compound & symmetry & system & expt. & method & remark & result \\
\hline
(001) Cs$_3$Cu$_8$Se$_6$ surface & C2/m, monoclinic & - & - & PBE & perhaps lowered by a distortion & surface energy 0.17 J/m² \\
V$_2$Si$_2$O$_9$ & Cm, monoclinic & neutral missing oxygen atom ($\mathrm{Va_{O}}$), O-rich & - & r2SCAN & - & defect formation energy 2.24 eV \\
MgPt$_3$O$_6$ & Cmmm, orthorhombic & - & - & r2SCAN & - & shear modulus 78 GPa; Young's modulus 209 GPa \\
GaSb with dopant densities of 10^19.3 cm⁻³ for Cd and 10^18.3 cm⁻³ for Se after growth at 400 °C with anion share 0 & - & - & - & HSE (33% exact exchange) with PBEsol spin-orbit shift & - & acceptor level 0.0128 eV \\
F|Ge2|Br at +1.5% strain with 12.5×10¹² electrons per cm² & - & - & - & VASP (PBE, rigid bands) & - & Stark shift of the gap 18 meV \\
antifluorite Na2S & Fm-3m & - & volume = 23.39 Å³/atom (diffraction) & r2SCAN & - & volume 23.0 Å³ per atom \\
Li$_4$MgZnO$_4$ & P$\bar{3}$m1, trigonal & - & - & r2SCAN & - & net moment 0.00 μB per atom \\
Br adsorbed on the Si-terminated 3C-SiC(111) surface strained by −2% & - & - & - & PBEsol & - & grafting energy 0.390 eV per site \\